DFT results

LaGeSi (100) surface in #119, slab thickness = 4.3 Å by PBE -> ionization potential (IP) 3.03 eV
MoSeS, sheet by PW91 (remark: doubtful) -> ionization potential (IP) 5.65 eV
As3Sb3Se4Te5, sheet by LDA (remark: doubtful) -> ionization potential (IP) 4.95 eV
BiSbSe2Te in #160, two-dimensional structure, 3 layers thick by PBEsol+D3 (remark: doubtful) -> ionization potential (IP) 5.06 eV
hexagonal-diamond Ge (11-20) surface in #194, d_slab = 10.0 Å, hydrogen termination by HSE06 -> ionization potential (IP) 4.87 eV
alpha-cristobalite-like CO2 (001) surface in #92, slab thickness = 12.7 Å by LDA -> ionization potential (IP) 9.44 eV
GeSiN2O (010) surface in #8, slab thickness = 4.5 Å by HSEsol -> ionization potential (IP) 7.14 eV
C, substitutional Si impurity in a sheet, 3.12% Si substitution by RPBE (remark: doubtful) -> ionization potential (IP) 4.39 eV
GeSiO4 in P2/c, (001) surface, 7.0 Å film by PBE -> ionization potential (IP) 7.20 eV
chalcopyrite ZnSnAs2 (110) surface, slab thickness = 4.1 Å by PBE -> ionization potential (IP) 5.09 eV
ReAg2Cl6 in #148, two-dimensional structure, 1 ML by LDA -> ionization potential (IP) 6.33 eV
Cd2Zn3S3Se2 in R3m, (11-20) surface, 4.0 Å film by LDA -> ionization potential (IP) 6.11 eV
Ge2N2O (010) surface in #36, slab thickness = 8.8 Å by PBE -> ionization potential (IP) 6.59 eV
GaAlBi2 (11-20) surface in #156, slab thickness = 4.5 Å by PBEsol -> ionization potential (IP) 4.76 eV
ZrSn2Se6, two-dimensional structure by HSE03 -> ionization potential (IP) 6.37 eV
K2CdZnBi2 in P-6m2, (11-20) surface, 4.8 Å film by PBE -> ionization potential (IP) 3.52 eV
InCl (100) surface in #63, slab thickness = 6.4 Å by r2SCAN -> ionization potential (IP) 5.37 eV
hexagonal WO3 in P6/mmm, (11-20) surface, 8.6 Å film by PBE -> ionization potential (IP) 6.84 eV
alpha-SnSe, two-dimensional structure, 1 ML by HSE06@PBE -> ionization potential (IP) 4.60 eV; vs measured: SnSe (orthorhombic (GeS-type, Pnma)): ionisation energy = 4.92 eV ((100) face, XPS secondary cut-off)
Ga3P2As (010) surface in #44, slab thickness = 11.8 Å by PBE -> ionization potential (IP) 5.11 eV
TlSe (101) surface in #140, slab thickness = 10.3 Å by PBE (remark: doubtful: the cells may differ in a second way, such as a distortion that only some of them made, so their differences needn't come from the stated change) -> ionization potential (IP) 4.89 eV
Ga2PSb (11-20) surface in #156, slab thickness = 8.1 Å by PBEsol -> ionization potential (IP) 4.97 eV
BiSbSeTe2 in R3m, sheet, 3 layers by PBEsol+D3(BJ) (remark: doubtful) -> ionization potential (IP) 5.39 eV
SnGeSeTe (11-20) surface in #160, slab thickness = 6.4 Å by HSE06 -> ionization potential (IP) 5.06 eV